Benchmark for C3H7ClFN (P21/c)

Volume
- measured: 9.50 Å³/atom (93 K, diffraction)
- calculated, r2SCAN+rVV10: 8.83 Å³/atom